Experiment gives unstrained HfPbS3 (Pnma) a volume of 23.40 Å³/atom (diffraction). PET-OMat-S (machine-learned potential) predicts that rhombohedral HfPbS3 in R3c (biaxial ε∥ = -0.8%, (0001) plane) has a V/N of 24 Å3/atom.

PET-OMat-S (machine-learned potential) predicts that hexagonal Co6ZrGe4Si2 in P-6m2 has a V/N of 13 Å3/atom.

MGGAC gives FeCo3Al2 in P4/mmm (+1% uniaxial strain along [001], other dimensions held) a net magnetic moment μ of 0.9 μB/atom.

r2SCAN+rVV10 gives triclinic C5H6N2O5 in P-1 ((001) plane strained biaxially by +2.4%, remaining dimensions unchanged) a harmonic mean of the directional hole effective masses of 2.246 m₀.

r²SCAN gives trigonal Zn2HgSeTe2 in P3m1 (remark: doubtful: the gap is so narrow that the bands may be inverted) a harmonic mean of the directional hole effective masses of 0.117 m₀.

GGA-PBEsol gives tetragonal MgCaRb2As2 in P-4m2 a calculated minimum direct band gap of 1.222 eV.

DFT-LDA predicts that tetragonal AlAuGeSe4 in I-4 has a harmonic mean of the directional hole effective masses of 0.203 m₀.

r²SCAN gives monoclinic NiCo2Ti3Si3 in Cm a ΔHf of -0.4 eV atom⁻¹.